Cu3Au-type MnPt₃ by LDA -> net magnetic moment μ 1.04 μB per atom; vs experiment: saturation moment per atom 1.03 μB (Cu3Au type, 77 K)
Mn₂TlIn₃O₈ (space group R3m, #160) by PBE+U -> net magnetic moment μ 0.00 μB per atom
Zn2FeO6, sheet by PBE -> net magnetic moment μ 0.00 μB per atom
Fe2Co2PtNi3 (space group P4mm) by PBEsol -> net magnetic moment μ 1.40 μB per atom
Ba₂TiFeO₆ (space group P4/mmm, #123) by PBEsol -> net magnetic moment μ 0.34 μB per atom
CdMnSe₂ (space group Pm, #6), +1% biaxial strain in the (100) plane by r2SCAN -> net magnetic moment μ 0.00 μB per atom
CrSi (space group P6₃/mmc, #194), spins alternating (11-20) planes by PBEsol -> net magnetic moment μ 0.00 μB per atom
fct FePt, +1.6% biaxial strain in the (001) plane by PBE -> net magnetic moment μ 1.68 μB per atom; vs experiment: unstrained FePt (P4/mmm): net moment 1.7 μB/atom
YBaCuCrO5 (space group P4mm) by PBEsol -> net magnetic moment μ 0.31 μB per atom
Heusler FeCo2In (space group Fm-3m) by PBEsol -> net magnetic moment μ 1.27 μB per atom
Cr₂VTe₄ (space group C2/m, #12), -2% biaxial strain in the (001) plane by LDA -> net magnetic moment μ 1.03 μB per atom
VMoN₂ (space group P4/mmm, #123) by PBEsol (remark: doubtful) -> net magnetic moment μ 0.06 μB per atom
Sr2MnS3O9 (space group P-1) by r2SCAN -> net magnetic moment μ 0.33 μB per atom
alpha-MnS (space group Fm-3m), on the lattice of MnSe by PBE -> net magnetic moment μ 2.46 μB per atom
HfFe₆Ga₆ (space group Immm, #71), +3% biaxial strain in the (001) plane by LAK -> net magnetic moment μ 1.09 μB per atom
VSbCl (space group P3m1, #156), on the lattice of TaSbCl by vdW-DF-cx -> net magnetic moment μ 0.31 μB per atom
MgCoO2 (space group Pmmm) by LDA -> net magnetic moment μ 0.00 μB per atom
NiPS₃ (space group C2/m, #12) by HSE06 -> net magnetic moment μ 0.00 μB per atom
CrMn2GaN (space group P4/mmm), -3% biaxial strain in the (001) plane by rVV10 -> net magnetic moment μ 0.39 μB per atom
BiMnPtO₅ (space group P-1, #2) by r2SCAN -> net magnetic moment μ 0.25 μB per atom
Cu3Au-type MnNi₃, +0.5% biaxial strain in the (111) plane by PBE -> net magnetic moment μ 1.16 μB per atom; vs experiment: unstrained MnNi3 (Cu3Au type, Pm-3m): saturation moment per atom 1.1 μB (0 K, ordered state)
Cd₂MnFeF₁₀ (space group P2₁/c, #14) by r2SCAN -> net magnetic moment μ 0.00 μB per atom
Co3Cu4Al (space group P3m1) by revPBE -> net magnetic moment μ 0.59 μB per atom
Li₅NiSi₂O₈ (space group C2, #5) by r2SCAN -> net magnetic moment μ 0.19 μB per atom